crystal  space group  system  lab value  theory  result
rock-salt MgSe  Fm-3m  -  -  LDA  volume per atom 19.6 Å3/atom
AlCuTa2  No. 123  -  -  PBEsol  E_form -0.06 eV/atom
hcp K  -  -  K (Im-3m): volume 72.23 Å³/atom (78 K, diffraction)  PET-MAD-S 1.6 (machine-learned potential)  volume per atom 76.6 Å3/atom
BaB6  No. 221  -  volume 11.11 Å³/atom (diffraction)  PBE  volume per atom 11.1 Å3/atom
AlSb  -  +5.4% shear strain between [001] and [110]  unstrained AlSb (zincblende, F-43m): band gap 1.62 eV  GW (G0W0 from PBE)  computed electronic band gap 1.33 eV
ZrTe  No. 187  +2.4% uniaxial strain along [0001]  -  PET-OMAD-S (machine-learned potential)  E(ε) − E(0) 5.915 meV/atom; uniaxial normal stress (compression negative) 3.359 GPa
AgLi  I41/amd  on the lattice of AgAl  -  PBEsol  avg. NN distance r_NN 2.813 angstrom; mean distance between the lithium site and the 12 closest atoms 2.843 angstrom
Ba2N  No. 166  +3% biaxial strain in the (0001) plane  -  optB88-vdW  lowest optical phonon frequency at Γ (imaginary shown as negative) 62.65 1/cm
MgZnO2  P-4m2  -2% biaxial strain in the (100) plane  -  PBEsol  bulk modulus B 143 GPa
Pt2Mo  No. 71  -  -  r²SCAN  E_form -0.39 eV/atom
NaNCSe  No. 160  -  -  HSE06@PBE  computed E_g^dir 4.387 eV
D022 TaAl3  I4/mmm  -  volume 15.75 Å³/atom (293 K, diffraction)  PET-MAD-S 1.6 (machine-learned potential)  volume per atom 15.6 Å3/atom
Cu2AgIr  No. 156  -  -  PBEsol  ρ_calc 13.12 g/cc; avg. NN distance r_NN 2.574 angstrom; length of lattice vector a 2.672 angstrom; length of lattice vector c 8.748 angstrom; mean distance between the iridium site and the 12 closest atoms 2.712 angstrom
YAlO3  No. 156  -  YAlO3 (P63/mmc): volume 12.34 Å³/atom (diffraction)  SCAN  volume per atom 12.0 Å3/atom
Föppl-structure LiO  -  -  volume 8.47 Å³/atom (diffraction)  AM05  volume per atom 8.2 Å3/atom
half-Heusler TiIrSb  F-43m  -  -  optB88-vdW  volume per atom 19.8 Å3/atom
Si2CSn  Fmm2  +2% uniaxial strain along [001]  -  r²SCAN  first-shell C bond distance (max.) 1.922 angstrom; average transverse strain -0.451 %
wulfenite (MoPbO4)  -  -  C44 26.7 GPa (single crystal), Poisson's ratio 0.35, longitudinal speed of sound 3.66 km/s, transverse speed of sound 1.876 km/s (298 K, Hill average from single-crystal elastic constants, ultrasonic pulse), Debye temperature 190 K (from elastic constants)  PET-OMAD-S (machine-learned potential)  C44 23.86 GPa; highest phonon frequency at q = 0 for the cell used in the calculation 848.4 1/cm; Poisson's ratio (Hill) 0.342; longitudinal sound velocity v_l (polycrystalline) 3.859 km/s; transverse wave speed c_T in a polycrystalline solid 1.889 km/s; θ_D^el 257.7 K
TaHfC2  P4/mmm  on the lattice of TaNbC2  -  PBEsol  C13 136.2 GPa; C33 824.2 GPa; C44 203.2 GPa; Poisson's ratio (Hill) 0.221; longitudinal sound velocity v_l (polycrystalline) 6.929 km/s; transverse wave speed c_T in a polycrystalline solid 4.147 km/s
Al3P2Sb  No. 119  +1.6% biaxial strain in the (001) plane  -  GW (G0W0 from PBE)  computed E_g^dir 1.898 eV
wurtzite BeS  -  -  BeS (F-43m): band gap 5.5 eV  GW (G0W0 from PBEsol)  computed electronic band gap 4.98 eV
AuIn2Sn  P-6m2  on the lattice of AuAg2Sn  -  r²SCAN  D(E) averaged from about 0.2 eV below to about 0.2 eV above E_F 0.339 states/eV per atom; directionally averaged bare plasma frequency 9.732 eV; intraband plasma frequency ω_p (E ∥ ab) 9.666 eV; ω_p ∥ c 9.863 eV; orientation-averaged ρλ product 7.800 10⁻¹⁶ Ω m²; (ρλ)_ab 7.945 10⁻¹⁶ Ω m²
NaTaN2  R-3m  -  -  PBEsol  volume per atom 11.8 Å3/atom
Mg4Se3S  Pm-3m  -  -  PBEsol  Voigt–Reuss–Hill shear modulus 46.67 GPa; Young's modulus (Voigt–Reuss–Hill average) 114.0 GPa; highest phonon frequency at q = 0 for the cell used in the calculation 243.0 1/cm; enthalpy of mixing ΔH_mix from the Fm-3m end members MgS and MgSe 15.82 meV/atom; Poisson's ratio (Hill) 0.222; longitudinal sound velocity v_l (polycrystalline) 5.789 km/s